Calculated properties

PbHg3SSe3 (P3m1), -4.5% biaxial strain in the (0001) plane by r2SCAN -> energy relative to the unstrained structure 29.30 meV per atom, mean in-plane stress (negative in compression) -3.448 GPa
orthorhombic Co₂Pd₂Cu₃ (Imm2) by PET-OMat-S (machine-learned potential) -> isotropic shear modulus μ (Hill approximation) 60.16 GPa, E_Hill 160.2 GPa, Poisson's ratio (Voigt–Reuss–Hill average) 0.331, longitudinal sound velocity v_l (polycrystalline) 4.950 km s⁻¹, v_t (polycrystal) 2.486 km s⁻¹, Debye temperature derived from elastic moduli 355.7 K
orthorhombic TaMoNiGa₅ (Pmm2) by SevenNet-l3i5 (machine-learned potential) -> average volume per atom 15.0 Å³ per atom
antifluorite Mg₂Ge, -1% biaxial strain in the (111) plane by r2SCAN -> average volume per atom 21.0 Å³ per atom
orthorhombic CrMnSb₂O₈ (Cmmm) by PBEsol -> total magnetic moment per atom 0.55 μ_B/atom
orthorhombic ordered HgSe₀.₁₂₅Te₀.₈₇₅ (Pmm2), +2.4% biaxial strain in the (001) plane by PBEsol -> energy relative to the unstrained structure 4.047 meV per atom, mean in-plane stress (negative in compression) 0.830 GPa
BaSrIrO4 (Cmmm) by SevenNet-l3i5 (machine-learned potential) -> ΔH_f -1.89 eV atom⁻¹
monoclinic C₄HClN₂S₂ (P2₁/c), at 1 GPa by rVV10 -> lowest optical phonon frequency at Γ (imaginary shown as negative) 35.55 cm-1
zinc-blende AlAs (F-43m), -2% biaxial strain in the (001) plane by PET-OMat-S (machine-learned potential) -> energy relative to the unstrained structure 6.652 meV per atom, mean in-plane stress (negative in compression) -2.286 GPa
La2MnO4 (I4/mmm) by PBEsol -> reflectivity at 589 nm 13.61 %, refractive index at 589 nm 1.930, absorption index k at 589 nm 0.593, refractive index at 193 nm 2.363, absorption index k at 193 nm 1.362
monoclinic ordered InTe₀.₂₅S₀.₇₅ (Pm) by r2SCAN -> lattice parameter along the a axis 4.902 Å, b lattice parameter 4.087 Å, lattice constant c 10.91 Å, volumetric mass density 5.191 g/cm³, average nearest-neighbor distance 2.577 Å
hexagonal Hf₆CuTeSe (P6̄) by HISS+SOC -> mean density of states in a window of roughly ±0.2 eV centred on E_F 0.364 states/eV per atom
cubic MnTaMoIr (F4̄3m) by PBEsol+DMFT -> largest persistent d-electron local moment in the paramagnet 3.079 μ_B, maximum instantaneous local moment of a d shell 3.378 μ_B
C8H10ClN3O (P-1), at 0.5 GPa by PET-OMAD-S+D3(BJ) (machine-learned potential) (remark: doubtful: it relaxed to a cell whose proportions differ from the given one's by over 8%) -> average volume per atom 9.2 Å³ per atom [experimental value: C8H10ClN3O (P-1) at ambient pressure: volume 10.06 Å³/atom (150 K, diffraction)]
rhombohedral ordered Hg₀.₄Cd₀.₆Se₀.₆Te₀.₄ (R3m) by WC (remark: doubtful: it includes the strain energy of another functional's geometry) -> ΔH_f -0.34 eV atom⁻¹
triclinic C₇H₆FN₃O₄S₂ (P1) by r²SCAN+D3(BJ) -> volumetric mass density 1.843 g/cm³, average nearest-neighbor distance 1.232 Å, lattice parameter along the a axis 4.832 Å, b lattice parameter 6.179 Å, lattice constant c 8.846 Å, F-site bond distance averaged over the first neighbor shell 1.332 Å